PtPu (#166) by DFT-PBEsol (remark: not the ground state) => calculated density 20.50 g/cm3, average nearest-neighbor distance ⟨dNN⟩ 2.827 Å, lattice constant a 2.827 Å, c-axis lattice parameter 15.42 Å, minimum distance from Pt to any other atom 2.827 Å
Mg2ZrMnN4 (P2/m) by DFT-HSE06 => highest spin magnetic moment among all atomic sites 3.221 μB
Fe2GeSbZr2 (#122) by DFT-HSE06 => net magnetization 0.50 Bohr magnetons per atom
Tl2SnSeTe (P21/m) by DFT-PBEsol => volume per atom 31.6 A^3/atom
SnSO3 (P21/m) by DFT-r2SCAN => electron effective mass 0.73 m₀
Pt2ZnSi2 (C2/m) by DFT-PBEsol => compression modulus 161 GPa
C4H10Se (#1), (010) in-plane biaxial strain of +1% by HSE06+D3 => calculated direct gap Eg,dir 4.830 eV, harmonic average of the effective mass of holes over crystal directions 3.928 m₀, elastic strain energy 0.053 meV per atom, mean in-plane normal stress in the tension-positive convention 0.003 GPa
CrB2 (chromium diboride) (#166), (10-10) in-plane biaxial strain of +2.4% by OFR2 => volume per atom 8.1 A^3/atom [observed: unstrained CrB2 (P6/mmm): volume = 7.82 Å³/atom (diffraction)]
MnCo2Ge (Fm-3m), +1.5% biaxial strain in the (001) plane by MS-PBEl => density of states within about 0.2 eV of the Fermi energy 0.340 states/eV per atom, average Fermi velocity 4.802 10⁵ m/s, spin polarization near the Fermi level 95.87 %, highest spin magnetic moment among all atomic sites 3.148 μB, elastic strain energy 4.086 meV per atom, mean in-plane normal stress in the tension-positive convention 3.981 GPa [observed: unstrained MnCo2Ge (Fm-3m): ordered moment = 3.25 μB (for Mn, XMCD)]
AmI2 (P21/c) by HISS => calculated electronic band gap 2.69 eV
ScNi2Pt2Au (Imm2), +0.8% biaxial strain in the (001) plane by DFT-r2SCAN => volume per atom 15.1 A^3/atom
CaMgZn2Se4 (Imm2) by DFT (LDA) => harmonic average of the effective mass of holes over crystal directions 0.595 m₀
Pd5Re (#65), (001) in-plane biaxial strain of -1.2% by DFT-HSE06 => calculated electronic band gap 0.00 eV
C3Si (#51), (001) in-plane biaxial strain of +1.5% by WC => calculated electronic band gap 0.57 eV
CdMg3O4 (#166) by DFT-r2SCAN => lattice constant a 3.049 Å, c-axis lattice parameter 60.90 Å, calculated density 5.068 g/cm3, average nearest-neighbor distance ⟨dNN⟩ 2.141 Å
AgGaSTe (#24) by DFT-PBEsol => formation energy -0.34 eV/atom
CoGe2Ni7Si2 (#6), (010) in-plane biaxial strain of -2% by DFT-PBEsol => density of states within about 0.4 eV of the Fermi energy 0.487 states/eV per atom, elastic strain energy 8.084 meV per atom, mean in-plane normal stress in the tension-positive convention -6.190 GPa
NiP3Si2 (#9) by DFT-r2SCAN => calculated electronic band gap 0.00 eV
TlSe-type GaInSe2 (#140), initial space group I4cm by HLE17 => calculated electronic band gap 0.00 eV
NiGe4 (P3121), +2% biaxial strain in the (0001) plane by MS0 => density of states within about 0.4 eV of the Fermi energy 0.378 states/eV per atom
Ag2Se (silver selenide) (#63) by DFT-r2SCAN => polycrystalline shear wave velocity 1.102 km/s, elastic-constant Debye temperature TD 130.0 K [observed: Ag2Se (P212121): Debye temperature = 141 K (298 K)]
CrMo2N4Ta (#164), cell parameters taken from Mo2CrRuN4 by DFT-r2SCAN => average nearest-neighbor distance ⟨dNN⟩ 2.111 Å, ⟨d⟩ from the Ta site to its 6 NNs 2.222 Å
AlSn (#187) by DFT (LDA) => volume per atom 21.6 A^3/atom
Cd3MgPd18Ta2 (#107) by DFT-HSE06 => density of states within about 0.4 eV of the Fermi energy 0.398 states/eV per atom
Br4Cl2In2Pd (#139) by r²SCAN-L => calculated electronic band gap 0.00 eV
Hf2ReRh (#123) by DFT-PBEsol => volume per atom 16.9 A^3/atom
MnRu2Sb (Fm-3m) by DFT-r2SCAN => formation energy -0.24 eV/atom
C11H8BrN3O (P-1), at 3 GPa by DFT (LDA) (remark: doubtful) => electron effective mass 2.36 m₀
AgCu7 (#225) by PET-OMAD-S (machine-learned potential) => Hill-averaged shear modulus GH 49.26 GPa, Young's modulus (Voigt–Reuss–Hill average) 133.0 GPa, elastic stiffness coefficient c11 180.7 GPa, elastic stiffness coefficient c12 131.3 GPa, elastic stiffness coefficient c44 77.94 GPa, ν_VRH 0.350
ilmenite-type zinc metasilicate (#148), +3.6% [0001] uniaxial strain, lateral dimensions fixed by MACE-MPA-0+D3(BJ) (machine-learned potential) => elastic strain energy 9.757 meV per atom, σ (uniaxial, tension positive) 9.042 GPa
B2 TiAu (Pm-3m), at 7.5 GPa by EAM (force field) => volume per atom 17.2 A^3/atom [observed: TiAu (Pm-3m) at ambient pressure: volume = 17.23 Å³/atom (diffraction)]
AgAl6CoRu2 (#38), 5 GPa by r²SCAN+SOC => density of states within about 0.2 eV of the Fermi energy 0.345 states/eV per atom